Simulation summary

Sn$_2$YLaSb$_2$O$_{12}$ (space group P31m) by DFT-PBEsol -> volume 13.8 Å³ per atom
C14H10 (space group P21), at 2 GPa by r2SCAN+D3(BJ) -> volume 8.4 Å³ per atom; vs experimental value: C14H10 (P21) at ambient pressure: volume = 10.09 Å³/atom (diffraction)
C4H11NO2Te (space group Pmn21), at 3 GPa by PET-OMAD-S+D3(BJ) (machine-learned potential) -> volume 7.6 Å³ per atom
Rb$_2$Cd$_2$PBi (space group P4mm) by PET-MAD-S 1.6 (machine-learned potential) -> volume 31.7 Å³ per atom
μ-Ni$_6$Nb$_7$, +2% axial strain in the [1-100] direction by PET-OMAD-S (machine-learned potential) -> volume 14.2 Å³ per atom
Sc6Bi2SbTe3 (space group C2/m) by DFT-PBEsol -> volume 25.1 Å³ per atom
Pt$_3$LuGe (space group P4mm) by hybrid DFT (HSE06) -> volume 18.5 Å³ per atom
ordered Zr$_{0.75}$Ti$_{0.25}$Sb (space group P3m1) by DFT (r2SCAN) -> volume 24.1 Å³ per atom